Calculated properties

r²SCAN predicts that WTiSn2Te8 in C2/m has a volume of 32.1 Å³/atom.
vdW-DF predicts that MgScInAl in Pmmm has a density of states within about 0.2 eV of the Fermi level of 0.338 states/eV per atom and a mean Fermi velocity of 6.977 10⁵ m/s.
GGA-PBEsol gives InGe2Te3 in Immm (biaxial ε_∥ = +3%, (001) plane) a volume of 27.8 Å³/atom.
MACE-MPA-0 (machine-learned potential) predicts that ScZr5 in Cm (at 1 GPa) has a volume of 23.0 Å³/atom.
GGA-PBEsol predicts that Cd5Zn2Se7 in R3m (biaxial ε_∥ = +1.5%, (0001) plane) has a volume of 27.0 Å³/atom.
r²SCAN predicts that CaOF in C2/m has an energy of formation of -3.20 eV/atom.
PET-OMat-S (machine-learned potential) gives NbRhNi2 in P4/mmm (remark: without LO-TO splitting) a top optical phonon of 238 cm-1.
r²SCAN+rVV10 gives TlAgSe in P4/nmm an elastic constant C44 of -0.63 GPa.
HSE06+D3 gives C5H5F3Zr in P21/m (at 1.5 GPa) a lattice constant a of 5.568 Å, a lattice constant b of 9.648 Å, a lattice constant c of 6.111 Å, a density of 2.381 g/cm³, a mean distance to the nearest neighbour of 1.320 Å and a mean distance from the F site to its first shell of neighbours of 2.233 Å.
vdW-DF-cx gives Li2NiIn in F-43m (at the lattice parameters of Li2PtIn) an elastic Debye temperature of 294.4 K.
PET-OMAD-S (machine-learned potential) predicts that chalcopyrite AgAlS2 (+4.5% [110]/[001] shear strain) has an energy relative to the unstrained cell of 3.017 meV/atom and a shear stress of 1.079 GPa.
SevenNet-l3i5 (machine-learned potential) predicts that Rh5PtAl6 in Cmmm has an energy of formation of -1.09 eV/atom.
SevenNet-0+D3(BJ) (machine-learned potential) predicts that defect chalcopyrite CdAl2Se4 in I-4 (biaxial ε_∥ = +0.8%, (001) plane) has a volume of 25.4 Å³/atom. Experiment gives unstrained CdAl2Se4 (I-4) a volume of 25.20 Å³/atom (diffraction).
rVV10 gives MoSeTe in P3m1 an elastic constant C44 of 9.39 GPa and a Poisson's ratio (Hill average) of 0.274.
OFR2 predicts that HfZr2PtAu2Al3 in Amm2 has an energy of formation of -0.84 eV/atom.
GGA-PBEsol gives MgBH5 in C2/c a hole mass (harmonic mean over directions) of 1.321 m_e.
HSE12s predicts that Ti5Ru3 in P4/mmm (biaxial ε_∥ = +1.6%, (100) plane) has a calculated band gap of 0.00 eV.
r²SCAN predicts that Cd3BeS2Te2 in Pm has a mean electron mass of 0.16 m_e.
GGA-PBEsol predicts that trigonal BaSi2 in P-3m1 has a density of states within about 0.2 eV of the Fermi level of 0.364 states/eV per atom and a mean Fermi velocity of 5.924 10⁵ m/s.
r²SCAN predicts that ScHf3Co8 in R3m (remark: doubtful: a missing or small moment may come from starting with too little spin, or none) has an energy of formation of -0.19 eV/atom.
rVV10 predicts that Nb4Se3S5 in P3m1 has a lowest optical phonon at the zone centre (negative if imaginary) of 108.8 cm⁻¹.
rev-vdW-DF2 gives CaB2F8 in P-3m1 (biaxial ε_∥ = +1.6%, (0001) plane) (remark: doubtful) a volume of 12.5 Å³/atom. In the lab, unstrained CaB2F8 (Pbca) shows a volume of 12.56 Å³/atom (diffraction).
r²SCAN+D4 gives C18H10Te2 in P21/c a mean electron mass of 3.47 m_e.
SevenNet-l3i5 (machine-learned potential) predicts that tetragonal TiIr has a volume of 15.1 Å³/atom. Measurements on TiIr (P4/mmm) find a volume of 15.21 Å³/atom (diffraction).
HSE12s predicts that Mg2GdCu in I4/mmm has a bulk modulus of 43 GPa.
LC-ωPBE gives MgAg2F8 in I422 a calculated band gap of 8.80 eV.
GGA-PBEsol predicts that FeCo4Ni3 in Pmm2 has a volume of 10.5 Å³/atom.
GLLB-SC gives InAlP2 in P-4m2 (at 2 gigapascals) a mean electron mass of 0.36 m_e.
r²SCAN gives Al3N2As in Cmc21 a volume of 13.4 Å³/atom.
MACE-MPA-0 (machine-learned potential) predicts that HgAl2O4 in P-42m has a lowest optical phonon at the zone centre (negative if imaginary) of 57.09 cm⁻¹.
rev-vdW-DF2 predicts that GeSnSSe3 in Cm has a volume of 23.9 Å³/atom.
GGA-PBEsol predicts that Ti4InSiC2 in P-6m2 has a volume of 13.6 Å³/atom.